Computed values

According to AM05, orthorhombic NaGe6 [Cmcm] has a D(E) averaged from about 0.4 eV below to about 0.4 eV above EF of 0.283 states/eV per atom. According to r2SCAN meta-GGA, Ti [R-3m] (+1.6% uniaxial strain along [1-100], other dimensions held) has an avg. NN distance rNN of 2.878 Å, a shortest bond length from Ti to its first coordination sphere of 2.878 Å and a longest Ti–neighbour distance in the first coordination sphere of 2.962 Å. According to GW (G0W0 from PBEsol), hexagonal LaF3 (lanthanum fluoride) [P6_3/mmc] (uniaxial [0001] strain of +2%, laterally clamped) has a theoretical direct band gap of 10.90 eV and a median optical transition energy E_med of 16.34 eV. In experiments on unstrained LaF3 (P-3c1), the optical gap is 10.1 eV (295 K, synchrotron VUV absorption edge). At the MS-B86bl level, triclinic Ti2PdS6 [P-1] (remark: doubtful: it includes the strain energy of another functional's geometry) shows a ΔHf of -0.80 eV per atom. According to DFT (PBEsol), trigonal BaGe2Te3 [P-3m1] has a hole eff. mass (directional harmonic avg.) of 0.741 m0. According to vdW-DF2, cubic Sc2Rh6B [Fm-3m] has a D(E) averaged from about 0.2 eV below to about 0.2 eV above EF of 0.680 states/eV per atom. According to DFT (PBEsol), tetragonal BeHg4Te5 [I-4] (biaxially strained by +0.8% in the (001) plane) has a strain energy per atom of 0.541 meV/atom and a half-trace of the in-plane stress tensor (compression negative) of 0.348 GPa. According to SCAN, InAlAs2 [P3m1] has a hole eff. mass (directional harmonic avg.) of 0.170 m0. At the DFT (PBEsol) level, orthorhombic CrTi2HfN4 [Cmmm] (uniaxial strain ε = -1% along [010]) shows an a-axis lattice constant of 5.927 Å, a b lattice parameter of 8.394 Å, a c-axis length of 3.054 Å, a volumetric mass density of 8.355 g/cm3, an avg. NN distance rNN of 2.083 Å and a shortest bond length from Ti to its first coordination sphere of 2.100 Å. At the DFT-LDA level, trigonal GaAs5Se6Te3 [P3m1] (biaxially strained by +3% in the (0001) plane) shows a theoretical electronic band gap of 0.15 eV. At the SevenNet-l3i5 (machine-learned potential) level, BaZnSn3 [I4mm] shows a lowest q = 0 optical phonon frequency ν_opt (minus sign if imaginary) of 35.71 cm^-1. According to HSE06 hybrid DFT, CsHg4Bi3 [P4/mmm] (remark: doubtful: it includes the strain energy of another functional's geometry) has a ΔHf of -0.11 eV per atom.